First-principles data

V4S7Se [No. 160]; PET-OMat-S (machine-learned potential); C44 30.06 GPa; νH 0.271; speed of sound (longitudinal, polycrystalline) 4.475 km s⁻¹; polycrystalline transverse sound velocity 2.506 km s⁻¹; elastic Debye temperature θD 317.4 K
MoN [P63/mmc], -1.6% biaxial strain in the (0001) plane; r2SCAN; frequency of the lowest Γ-point optical mode (negative values denote imaginary frequencies) 116.8 1/cm
SnSi4C5 [No. 160]; MACE-MPA-0+D3(BJ) (machine-learned potential); VRH shear modulus G 127.7 GPa; Young's modulus (Voigt–Reuss–Hill average) 316.2 GPa; C11 389.2 GPa; C12 120.2 GPa; C13 83.66 GPa; C33 455.2 GPa
B6As [R-3m]; PBEsol; formation energy -0.2 eV/atom
SiSn [No. 221]; SevenNet-l3i5 (machine-learned potential); relative energy E_rel (reference: R-3m structure) 279.6 meV per atom
BaFeO3 [No. 221], antiferromagnetic order between adjacent (110) planes; PBEsol; volume per atom 12 Å^3/atom [experiment: BaFeO3 (R3m): volume = 13.08 Å³/atom (293 K, diffraction)]
defect chalcopyrite CdAl2Te4 [No. 82], -3% biaxial strain parallel to (001); PET-OMat-S (machine-learned potential); energy relative to the unstrained structure 6.952 meV per atom; half-trace of the in-plane stress tensor (compression negative) -1.149 GPa
Sb2SSeTe [R3m], -2.25% biaxial strain in the (0001) plane; PBE+D3(BJ); volume per atom 26 Å^3/atom
YAlN2 [No. 166]; RPBE; volume per atom 12 Å^3/atom
perovskite RbMnF3, biaxially strained by -4.5% in the (001) plane, cell otherwise fixed; PBEsol; conduction-band effective mass 0.46 m_0
PbGe2Se3 [No. 164]; PET-MAD-S 1.6 (machine-learned potential); incompressibility 55 GPa
Zn2SSe [No. 156], at 2 GPa; PBEsol; calculated bandgap 1.6 eV
NiAs-type FeTe; PW91; electronic density of states near the Fermi level (within about 0.2 eV) 0.997 states/eV per atom; spin polarization ratio near the Fermi energy -33.00 %; highest spin magnetic moment among all atomic sites 1.912 μ_B [experiment: FeTe (P4/nmm): ordered moment = 2 μB (for Fe, approximate value, slight excess Fe, neutron diffraction)]
RuCoNi [No. 12]; PBEsol; formation energy 0.1 eV/atom
PbSi5N8 [No. 166], +3% biaxial strain parallel to (0001); PBE; volume per atom 10 Å^3/atom
RhNiCuAl3 [No. 38]; LDA; electronic density of states near the Fermi level (within about 0.2 eV) 0.323 states/eV per atom
Hg3P2 [Ia-3]; r²SCAN+D4+SOC; electronic density of states near the Fermi level (within about 0.4 eV) 0.107 states/eV per atom
Ni3Mn [No. 221], with the lattice vectors of Be3Mn; PBEsol; average nearest-neighbor distance ⟨dNN⟩ 2.281 angstrom; average distance from the Ni site to its 12 nearest neighbors 2.281 angstrom
NbP [I41md], +1% biaxial strain in the (001) plane; PET-MAD-S 1.6+D3(BJ) (machine-learned potential); energy relative to the unstrained structure 3.144 meV per atom; half-trace of the in-plane stress tensor (compression negative) 3.153 GPa
ZrNb3Si4 [No. 6]; PET-OMat-S (machine-learned potential); formation energy -0.7 eV/atom
Ba3Re2MnO9 [P63/mmc]; r2SCAN; highest spin magnetic moment among all atomic sites 4.440 μ_B
TiMo2ReS8 [No. 44], -0.5% axial strain in the [100] direction; PBE+D3(BJ); calculated bandgap 0.0 eV
Sc2TaBiN4 [P-6m2], -3% uniaxial strain along [1-100]; PBE; lattice parameter along the a axis 3.125 angstrom; c-axis lattice parameter 11.30 angstrom; density 9.130 g/cm³; average nearest-neighbor distance ⟨dNN⟩ 2.225 angstrom; minimum first-shell coordination distance d_min of Ta 2.198 angstrom; first-shell Ta bond distance (max.) 2.257 angstrom
PtZrTiS6, two-dimensional structure, strained +3% along both in-plane axes; GFN1-xTB (tight binding) (remark: doubtful); harmonic mean of the directional hole effective masses 1.952 m_0